HSE03+SOC gives In₄NSb₃ (space group #25) a volume of 29 Å³ per atom.
MACE-MPA-0 (machine-learned potential) gives HgSe₃Zn₂ (space group #24) a volume of 23 Å³ per atom.
PBEsol gives GaN₂Nb₄Si (space group #187) a volume of 14 Å³ per atom.
r2SCAN+rVV10 gives Ge₂STe (space group #160) (pressure: 4 GPa) a volume of 22 Å³ per atom.
r2SCAN gives SrCa2Se3 (space group P-3m1) a volume of 28 Å³ per atom.
AM05 predicts that CoGaPtZn (space group #216) (remark: not the ground state) has a volume of 13 Å³ per atom.
LAK gives SnTi₂Zn (space group #139) a volume of 18 Å³ per atom.
PET-OMat-S+D3(BJ) (machine-learned potential) predicts that Ga₃InSe₂Te₂ (space group #160) ((0001) plane strained biaxially by -1%) has a volume of 28 Å³ per atom.
PBEsol gives RuTa (space group #65) a volume of 15 Å³ per atom. When RuTa (P4/mmm) is measured, the volume is 15.37 Å³/atom (diffraction).
MACE-MPA-0+D3(BJ) (machine-learned potential) gives K₂NaSc₃Se₆ (space group #8) a volume of 25 Å³ per atom.
PET-OMat-S+D3(BJ) (machine-learned potential) gives InLi₂S₃SeY (space group #6) a volume of 19 Å³ per atom.
HISS predicts that Ga4AsBi3 (space group P-43m) has a volume of 29 Å³ per atom.
PBEsol gives BaCaMoO₆Sr (space group #216) a volume of 14 Å³ per atom.
PET-OMAD-S (machine-learned potential) gives In₃Sb₂Te₆Y (space group #8) a volume of 32 Å³ per atom.
PBEsol gives ScSiV (space group #129) a volume of 16 Å³ per atom.
r2SCAN gives Al₂Ca₆Cd₃Mg (space group #107) a volume of 28 Å³ per atom.